According to MACE-MPA-0 (machine-learned potential), Au₄Ag₅ [I4/mmm] has a formation energy of -0.05 eV/atom. At the BEEF-vdW level, Nb₄Rh₄As₃P [Pm] shows a formation energy of -0.65 eV/atom. According to DFT (r2SCAN), TlInAl₂Po₄ [I422] has a formation energy of -0.32 eV/atom. According to SCAN, NbTe₄ (niobium tetratelluride) [P4/mcc] has a formation energy of -0.35 eV/atom. According to DFT (LDA), ScBi2SbTe6 [Pm] (remark: doubtful: it includes the strain energy of another functional's geometry) has a formation energy of -0.41 eV/atom. At the DFT (r2SCAN) level, Pb₂TiRuO₆ [Pm] (remark: doubtful: it includes the strain energy of another functional's geometry) shows a formation energy of -1.75 eV/atom. At the hybrid DFT (HSE06) level, CsBrF₂ [P6₃/mmc] shows a formation energy of -1.84 eV/atom. According to MS-B86bl, Ti₅CuAl₄ [P4/mmm] (remark: doubtful: it includes the strain energy of another functional's geometry) has a formation energy of -0.35 eV/atom. According to DFT (r2SCAN), TaVCuPtPd12 [Immm] has a formation energy of -0.25 eV/atom. At the r2SCAN+SOC level, Cs₂TaBr₄I₂ [I4/mmm] shows a formation energy of -1.53 eV/atom. At the hybrid DFT (HSE06) level, MgSc₃In₂ [P-3m1] (remark: doubtful: it includes the strain energy of another functional's geometry) shows a formation energy of -0.40 eV/atom. At the DFT (PBEsol) level, Ta2RuNi5 [Cmmm] shows a formation energy of -0.36 eV/atom. At the SevenNet-l3i5 (machine-learned potential) level, Ir₃RhP₈ [P1] shows a formation energy of -0.73 eV/atom. According to SevenNet-0 (machine-learned potential), YScSe2O6F2 [Pm] has a formation energy of -2.36 eV/atom. According to vdW-DF3-opt1, AlGaP₂Te₄Se₄ [P1] (remark: doubtful: it relaxed to a cell whose proportions differ from the given one's by over 8%) has a formation energy of -0.15 eV/atom. At the WC level, BaO (barium monoxide) [P4₂/mnm] (remark: doubtful: it includes the strain energy of another functional's geometry) shows a formation energy of -2.48 eV/atom. Measurements on BaO (Fm-3m) find a formation enthalpy of -558 kJ/mol, or -2.89 eV/atom (298 K). At the vdW-DF-cx level, Hf₄Pt₄AlInSb₂ [I-4] shows a formation energy of -0.89 eV/atom. According to hybrid DFT (HSE06), Nb₃Au [P4/mmm] (remark: doubtful: it includes the strain energy of another functional's geometry) has a formation energy of -0.08 eV/atom. At the DFT (LDA) level, HfTi₂TaS₂Te₅Se [Pm] (remark: doubtful: it includes the strain energy of another functional's geometry) shows a formation energy of -0.88 eV/atom. At the DFT (r2SCAN) level, Sc3Ga4Ge2 [P-62m] shows a formation energy of -0.56 eV/atom. According to DFT (PBEsol), Sc₄GaC₂Sb [P-6m2] has a formation energy of -0.69 eV/atom. According to r2SCAN-L, a sheet of Ti2Sn3S4Se6 [Cm] (1 layer) (remark: doubtful: it includes the strain energy of another functional's geometry) has a formation energy of -0.75 eV/atom. At the vdW-DF2 level, CaMgB₈ [Pmn2₁] shows a formation energy of -0.22 eV/atom. At the MACE-MPA-0 (machine-learned potential) level, NiHf [P31m] shows a formation energy of -0.43 eV/atom. When NiHf (Cmcm) is measured, the formation enthalpy is -96.7 kJ/mol (by direct synthesis calorimetry). At the SCAN level, CaMgP₂Te₆ [R3] (remark: doubtful: it includes the strain energy of another functional's geometry) shows a formation energy of -0.50 eV/atom. At the PET-OMat-S (machine-learned potential) level, PtSbSe [Pmn2₁] shows a formation energy of -0.41 eV/atom. At the DFT (LDA) level, Ti₃Ni₂AgAl₁₅ [Cm] (remark: doubtful: it includes the strain energy of another functional's geometry) shows a formation energy of -0.16 eV/atom. According to DFT (PBEsol), Sn₄HgSe₅ [C2/m] has a formation energy of -0.37 eV/atom. At the DFT (PBEsol) level, SiSO [I2₁2₁2₁] shows a formation energy of -1.68 eV/atom. At the DFT (PBEsol) level, ordered CaMg₁.₅Zn₀.₅ [P6₃/mmc] shows a formation energy of -0.15 eV/atom. According to DFT (LDA), HfTe₂Cl₂ [C2/m] (remark: doubtful: it includes the strain energy of another functional's geometry) has a formation energy of -1.21 eV/atom. At the PET-OMat-S (machine-learned potential) level, Ba₃CaLa₂N₄ [Pm] (remark: doubtful: it includes the strain energy of another functional's geometry) shows a formation energy of -0.82 eV/atom.